- rhombohedral NaAgClBr (R3m): r²SCAN formation enthalpy -1.28 eV atom⁻¹
- Ti2Fe4InAs (R-3m): revPBE (remark: doubtful: it includes the strain energy of another functional's geometry) formation enthalpy -0.20 eV atom⁻¹
- trigonal ordered Ta0.5Nb0.5N (P-3m1), ordered P-3m1 structure with 12% unlike-atom pairs: PBEsol formation enthalpy -1.32 eV atom⁻¹
- triclinic ordered Al0.5Ga0.5As (P1): LDA (remark: doubtful: it includes the strain energy of another functional's geometry) formation enthalpy -0.40 eV atom⁻¹
- Cr2Tl (I4/mmm): PBEsol formation enthalpy 0.56 eV atom⁻¹
- trigonal Na3Bi2PS6 (P-3m1): LDA (remark: doubtful: it includes the strain energy of another functional's geometry) formation enthalpy -0.69 eV atom⁻¹
- NiAs-type PtSb: PBE (remark: doubtful: it includes the strain energy of another functional's geometry) formation enthalpy -0.39 eV atom⁻¹; vs observed: formation enthalpy = -105 kJ/mol (298.15 K, direct synthesis calorimetry)
- rhombohedral Cs2TeBr3I3 (R3m): LAK (remark: doubtful: it includes the strain energy of another functional's geometry) formation enthalpy -1.24 eV atom⁻¹
- orthorhombic TaW7N8 (Fmm2): PBEsol formation enthalpy -0.43 eV atom⁻¹
- monoclinic VTi3Si3Ge (Pm): optB86b-vdW (remark: doubtful: it includes the strain energy of another functional's geometry) formation enthalpy -0.61 eV atom⁻¹
- tetragonal Sr2SnTiO6 (P4/mmm), initially P4/mmm: SevenNet-0 (machine-learned potential) formation enthalpy -2.70 eV atom⁻¹
- LaAl2Ga2 (P-3m1): PBE+D3(BJ) formation enthalpy -0.32 eV atom⁻¹